DFT results

Task: estimate the r2SCAN meta-GGA result for TaVOs (I4mm).
Answer: magnetic moment per atom 0.00 μB/atom

Q: What does r2SCAN meta-GGA give for lithium niobite (P-6m2)?
A: The calculated Eg^dir is 1.84 eV.

Q: What does r2SCAN meta-GGA give for OsPt4InSi (P4/mmm)?
A: The shear modulus of elasticity is 93 GPa and the Young's modulus E is 247 GPa.

Q: What does r2SCAN meta-GGA give for CoZr4N4 (P4/nmm) (remark: the magnetic order is undecided)?
A: The magnetic moment per atom is 0.19 μB/atom.

Task: estimate the r2SCAN+rVV10 result for CuNb3S6 (P6322).
Answer: ρ 5.05 g cm⁻³, formation energy with respect to competing phases -17 meV per atom, cohesive energy Ec 5.45 eV per atom and D(EF) 0.66 per eV per atom

Q: What does HSE06 hybrid DFT give for CsMnTe2 (I-4m2)?
A: The largest local moment is 4.45 μ_B, the magnetization is 0.30 T and the lowest energy among non-FM spin configurations, referenced to FM is 9 meV per magnetic atom.

Q: What does r2SCAN meta-GGA give for ScVNi2H6 (Amm2)?
A: The cell volume per atom is 7.1 Å³/atom.

Q: What does a Pourbaix diagram (r2SCAN, with tabulated energies of ions and oxides) give for PtSbSe (P213)?
A: The fraction of atoms, not counting oxygen and hydrogen, that pass into solution or the gas phase at pH 1 and a potential of 0.8 V is 33 %, the volume of oxygen-bearing solid decomposition products relative to the original volume at 0.8 V and pH 1 is 0.6 and the thermodynamic driving force for aqueous decomposition at pH 1 and a potential of 0.8 V is 0.56 eV per atom.